First-principles data

DFT-PBE predicts that tetragonal SnGe (space group I-4m2, #119) (+2.4% axial strain in the [110] direction) has a computed Eg of 0.00 eV. DFT-PBE gives tetragonal ZrTiSe4 (space group P-4m2, #115) (remark: doubtful) a density of states within about 0.2 eV of the Fermi energy of 0.111 states/eV per atom. DFT-PBEsol predicts that monoclinic Sn3GeSi2N8 (space group Pm, #6) (-1.2% (001) biaxial strain) (remark: doubtful) has a hole effective mass mh* harmonically averaged over directions of 1.939 m0. DFT (LDA) predicts that MnCo (space group P-6m2) (on the lattice of TiCo) has a density of states within about 0.2 eV of the Fermi energy of 1.806 states/eV per atom, a mean carrier speed at the Fermi energy of 1.743 10⁵ m/s, a spin polarisation in the vicinity of the Fermi level of 8.86 % and a maximum local spin moment of 2.471 μB. DFT-PBE gives Pb2ZrTiO6 (space group Pmm2) a cell parameter a of 4.034 Å, a b-axis lattice constant of 7.987 Å, a calculated density of 7.520 g/cm3 and a mean distance to the closest neighbouring atom of 2.044 Å. MACE-MPA-0 (machine-learned potential) predicts that cubic TmFe2In (space group Fm-3m, #225) has a Voigt–Reuss–Hill shear modulus of 26.23 GPa, a modulus of elasticity (Hill average) of 70.77 GPa, a C11 of 104.9 GPa, a C12 of 64.76 GPa, a C44 of 31.36 GPa and a Poisson's ratio νH in the Hill approximation of 0.349. GFN1-xTB (tight binding) gives trigonal Ge3C (space group P3m1, #156) (pressurized to 4 GPa) a density of states within about 0.2 eV of the Fermi energy of 0.083 states/eV per atom. PBE0 predicts that trigonal ScGe2SbS5 (space group P3m1, #156) has a computed minimum direct band gap of 1.758 eV. r2SCAN+rVV10 gives trigonal Sb2Ge2Se2S3 (space group P3m1, #156) a hole effective mass mh* harmonically averaged over directions of 0.175 m0. GFN1-xTB (tight binding) predicts that B20 cobalt monosilicide (+4.5% shear deformation between [001] and [110]) has a wavenumber of the lowest-lying optical phonon at the Brillouin zone centre (negative if imaginary) of 160.9 cm-1. SCAN gives hexagonal BaHfIr6Si4 (space group P6/mmm, #191) a density of states within about 0.4 eV of the Fermi energy of 0.310 states/eV per atom. DFT-PBEsol gives rhombohedral HfZrWMo3 (space group R3m, #160) a cell parameter a of 5.307 Å, a length of lattice vector c of 13.10 Å, a calculated density of 11.55 g/cm3, a mean distance to the closest neighbouring atom of 2.809 Å, a d_min(Hf–first shell) of 3.113 Å and a longest Hf bond length in the first coordination shell of 3.274 Å. DFT-PBEsol predicts that GeSb (space group Pm-3m) has a density of states within about 0.2 eV of the Fermi energy of 0.519 states/eV per atom and a mean carrier speed at the Fermi energy of 14.53 10⁵ m/s. DFT-PBEsol predicts that trigonal Ag3Cu4Al3 (space group P3m1, #156) (+4.5% (0001) biaxial strain) (remark: doubtful) has a strain-induced change in total energy of 26.48 meV per atom. PET-MAD-S 1.6 (machine-learned potential) gives beta-NiZn (space group Pm-3m, #221) (remark: without LO-TO splitting) an ω_max(Γ) of 253 cm-1. DFT (LDA) gives cubic In4Sb3P (space group P-43m, #215) an average volume per atom of 31.4 Å3/atom. GFN1-xTB (tight binding) predicts that rhombohedral SnSi7 (space group R3, #146) (-1.5% (11-20) biaxial strain) has a strain-induced change in total energy of 4.821 meV per atom and an average in-plane stress (tensile positive) of -2.537 GPa. PET-OMAD-S (machine-learned potential) gives C54 titanium digermanide (space group Fddd, #70) (+4.5% shear deformation between [001] and [010]) a strain-induced change in total energy of 6.364 meV per atom and a shear stress component of 2.966 GPa. DFT-PBE predicts that tetragonal Si3Al (space group I4/mmm, #139) (pressurized to 8 GPa) has an average volume per atom of 13.8 Å3/atom. PET-OMAD-S+D3(BJ) (machine-learned potential) gives rhombohedral YSc2InN4 (space group R-3m, #166) (+1% (10-10) biaxial strain) a strain-induced change in total energy of 2.848 meV per atom and an average in-plane stress (tensile positive) of 3.811 GPa. PET-OMat-S (machine-learned potential) gives InMnO3 (space group P63/mmc) (-1.6% biaxial strain in the (0001) plane) (remark: not the ground state) an average volume per atom of 12.0 Å3/atom. HSE06@PBE predicts that trigonal WMoSTe3 (space group P3m1, #156) (uniaxially strained by +2% along [1-100], zero transverse strain) has a computed minimum direct band gap of 1.029 eV. DFT-PBEsol gives breithauptite (nickel antimonide) a calculated density of 8.894 g/cm3, a mean distance to the closest neighbouring atom of 2.566 Å, a cell parameter a of 3.914 Å, a length of lattice vector c of 5.079 Å and an average Ni-site bond length (8 nearest neighbors) of 2.579 Å. Measurements on NiSb (P63/mmc) find a density of 8.639 g/cm³ (breithauptite, X-ray density) and a = 3.942, c = 5.155 Å (NiAs type (B8), 50 at.% Sb). DFT-PBEsol gives hexagonal NiPt (space group P-6m2, #187) (uniaxially strained by +3.6% along [0001], zero transverse strain) a density of states within about 0.2 eV of the Fermi energy of 1.836 states/eV per atom, a mean carrier speed at the Fermi energy of 2.452 10⁵ m/s, a spin polarisation in the vicinity of the Fermi level of -77.38 %, a maximum local spin moment of 0.864 μB and an axial stress under uniaxial loading (tensile positive) of 11.93 GPa. When unstrained Ni0.5Pt0.5 (alloy, Fm-3m) is measured, the ordered moment is 0.28 μB (for Ni, magnetic diffuse neutron scattering). DFT-PBE predicts that hexagonal Co6TaGeSi (space group P-6, #174) (AFM, alternating (0001) planes) has a density of states within about 0.2 eV of the Fermi energy of 1.244 states/eV per atom and a maximum local spin moment of 0.000 μB. MACE-MPA-0 (machine-learned potential) predicts that AgMgHBr2 (space group Pmmm) has an average volume per atom of 20.7 Å3/atom. DFT-PBE predicts that trigonal HfSiC2 (space group P3m1, #156) has a computed Eg of 1.16 eV. r2SCAN+rVV10 gives orthorhombic AlGa (space group Pnma, #62) a computed Eg of 0.00 eV. MACE-MPA-0 (machine-learned potential) gives tetragonal BaAl2TiO6 (space group P4/mmm, #123) a Voigt–Reuss–Hill shear modulus of 81.10 GPa, a modulus of elasticity (Hill average) of 210.1 GPa, a C11 of 279.5 GPa, a C12 of 154.1 GPa, a C13 of 96.04 GPa and a C33 of 292.2 GPa. DFT (LDA) predicts that LiPC2O6 (space group R32) (on the lattice of LiFeC2O6) has a computed Eg of 2.68 eV. DFT-PBEsol gives tetragonal In5AlAs6 (space group P-4m2, #115) (pressurized to 6 GPa) an electron effective mass of 0.03 m0. DFT-PBEsol gives tetragonal Mg2GeTiO6 (space group P4/mmm, #123) (using the Mg2ZrTiO6 cell parameters) a mean distance to the closest neighbouring atom of 2.087 Å and an average Ge-site bond length (6 nearest neighbors) of 1.947 Å.